LDA run on VRuO4 (Cmmm, orthorhombic), (010) face, 6.6 Å thick film finished: work function = 6.4 eV
PBE run on InAlGaScO6 (R3, rhombohedral) (remark: doubtful: it includes the strain energy of another functional's geometry) finished: heat of formation = -2.4 eV per atom
PBEsol run on AlLiO2 (Pna21, orthorhombic) finished: a = 5.274 Å, lattice parameter b = 6.280 Å, c-axis lattice parameter = 4.889 Å; vs measured: a = 5.28, b = 6.3, c = 4.9 Å (on the paper's own axes)
PBEsol run on half-Heusler NiLuSb (F-43m, cubic), neutral Ni monovacancy, calculated in a cell of 24 atoms finished: average outward movement of the atoms coordinating the defect site = -0.037 Å, maximum host-atom displacement Δr_max = 0.136 Å
r2SCAN+D3(BJ) run on BiSb5Te9 (Cm), sheet, 2 layers finished: ionization energy = 4.9 eV
PBE run on Al3N2As (Imm2, orthorhombic), neutral As monovacancy, calculated in a cell of 30 atoms finished: average outward movement of the atoms coordinating the defect site = -0.146 Å, maximum host-atom displacement Δr_max = 0.372 Å
GLLB-SC run on Cu2O (Pn-3m, cubic) finished: calculated minimum direct band gap = 1.019 eV; vs measured: band gap = 2.2 eV (direct)
r2SCAN run on NiPt5Ge3Si (Amm2, orthorhombic), (010) face, 6.9 Å thick film finished: DOS near E_F (about ±0.2 eV) = 0.446 states/eV per atom